[r2SCAN+rVV10] Li2Cd3Te4 in P-43m, no. 215: magnetic moment per atom = 0.00 μB per atom
[HSE06] SnGe4Si5 in I-4, no. 82: ΔH_f = 0.04 eV/atom
[r2SCAN+rVV10] Ag2GeTe3 in Cc: volume per atom = 30.5 Å3/atom
[isotropic Eliashberg theory in r2SCAN] NaLiC12 in Immm, spin-orbit: if heavy: r2SCAN superconducting transition temperature from isotropic Eliashberg theory including any spin-orbit correction = 1.5 K
[r2SCAN+U] NiMoO4 in Cmcm: max. atomic moment = 1.70 μB, magnetization = 0.00 T, energy of the lowest non-ferromagnetic order relative to the ferromagnetic state = -3 meV per magnetic atom; vs expt.: NiMoO4 (C2/m): ordered moment = 1.62 μB (for Ni, 1.5 K, neutron powder diffraction)
[r2SCAN+rVV10] Cs2InGaTe4 in I-42m: magnetic moment per atom = 0.00 μB per atom
[r2SCAN+rVV10] CdZnInOF5 in Cmmm: magnetic moment per atom = 0.00 μB per atom
[r2SCAN] Al5O3N3 in Pmm2, no. 25: κ_L along the highest-κ direction at 300 K (r2SCAN, BTE) = 142.96 W/(m·K)
[r2SCAN] ZnAlAsSe in R3m: ΔH_f = -0.74 eV/atom
[r2SCAN] Ba5La3Zn3TaO15 in P63mc, no. 186: volume per atom = 15.9 Å3/atom
[r2SCAN] Lu3YC3 (32-51) in R3c, no. 161 (remark: may be polar): surface energy γ = 1.66 J m-2
[r2SCAN] Ga4V2O11 in P213, no. 198: ε_s = 7.9
[r2SCAN] PtS2 in Fd-3m, no. 227, temperature: 300: lattice thermal conductivity along [001] at 300 K obtained by solving the BTE with r2SCAN force constants = 41.51 W/(m·K), κ_L(isotopically pure)/κ_L(natural) − 1 (r2SCAN, 300 K) = 2.0 %; vs expt.: PtS2 (P-3m1): thermal conductivity = 85.6 W/(m K) (film, 4 nm, in the basal plane, 295 K, optothermal Raman)
[r2SCAN+rVV10] Cs2Ge2Te5 in C2/c, (100) surface: ionization potential (IP) = 4.86 eV
[r2SCAN+rVV10] CdAl2SiN4 in Cmc21, no. 36: magnetic moment per atom = 0.00 μB per atom
[HSE06] Mg2HgTe3 in P3m1: computed energy gap = 1.37 eV
[r2SCAN+rVV10] alpha-MnTe (11-22) (remark: may be polar): surface energy γ = 0.89 J m-2
[r2SCAN, of the electrons alone, at long wavelengths] alpha-HfW2O8: Δn = 0.000, refractive index n = 1.819
[PBEsol] Mg4In3H2 in I4/mmm, no. 139: ΔH_f = -0.13 eV/atom
[r2SCAN+rVV10] CoSiSe in P21/c, no. 14: shear modulus μ = 98 GPa, Young's modulus = 238 GPa
[r2SCAN] SrNi2Ge in R-3m, no. 166: ΔH_f = -0.41 eV/atom
[PBEsol] Y3N2S (01-13) in P-3m1, no. 164: surface energy γ = 1.21 J m-2
[r2SCAN+rVV10] Ag2ZnGeTe4 in Pc, no. 7: bulk modulus = 48 GPa
[r2SCAN] Ba3HfSn2S9 in P63/mmc, no. 194: ΔH_f = -1.49 eV/atom
[HSE06+D3] Mo2SiSe4S2 in P-3m1, no. 164, temperature: 300: lattice thermal conductivity (LTC) along the highest-LTC direction, HSE06-BTE, 300 K = 49.31 W/(m·K), orientation-averaged phonon thermal conductivity at 300 K excluding phonon-isotope scattering (BTE with the HSE06 hybrid functional) = 36.33 W/(m·K), fraction of the scattering of heat-carrying phonons arising from four-phonon (4ph) processes in an HSE06 Boltzmann transport calculation at 300 K = 1.9 %, MFP below which phonons contribute 50% of κ_lat at 300 K (HSE06, BTE) = 97.4 nm, BTE-calculated a-axis lattice thermal conductivity κ_L at T = 300 K at the HSE06 level = 49.31 W/(m·K), HSE06 phonon thermal conductivity in the b direction at 300 K from Boltzmann transport theory = 49.31 W/(m·K)
[r2SCAN] Zr2NbBeB5 in P3m1, no. 156: intrinsic resistivity at 300 K = 11.0 μΩ-cm
[r2SCAN] La2AlBr3 in P-3m1, no. 164: volume per atom = 33.5 Å3/atom
[r2SCAN] Fe7Ga4Al20 in Pm-3, no. 200: bulk modulus = 135 GPa
[Boltzmann equation in PET-MAD, on a structure that the potential relaxed and DFT didn't] Li2ZnGeO2NF in P2221, no. 17, temperature: 300: average phonon thermal conductivity at 300 K from Boltzmann transport with an ML potential = 18.52 W/(m·K), largest eigenvalue of the κ_l tensor at 300 K (MLIP + BTE) = 24.72 W/(m·K), LTC in the most thermally resistive direction at 300 K from the phonon Boltzmann equation with MLIP force constants = 7.28 W/(m·K), ratio of maximum to minimum directional lattice thermal conductivity at 300 K from the Boltzmann transport equation with a machine learning interatomic potential = 3.40, directionally averaged lattice thermal conductivity κ_L of the isotopically pure crystal at 300 K from the phonon BTE with an ML potential = 19.46 W/(m·K), phonon ⟨Γ/ω⟩ at 300 K (MLIP, BTE) = 0.99 %
[r2SCAN] RuSi7 (41-50) in R-3, no. 148: workfunction = 4.74 eV
[r2SCAN+U] Pt2VO6 in C2/m, no. 12: energy above the convex hull of competing phases = 35 meV atom⁻¹
[r2SCAN] Ca3Ti2O7 in Pnma, no. 62: clamped-ion permittivity ε_∞ computed with the r2SCAN functional = 4.89